Simulation summary

[r2SCAN] ScAgIn (P-62m): computed band gap Eg = 0.00 eV
[HSE06] ordered CuIn0.75Al0.25Se2 (P1): computed band gap Eg = 1.11 eV; vs observed: CuIn0.75Al0.25Se2 (alloy, I-42d): band gap = 1.2 eV (film, optical transmission)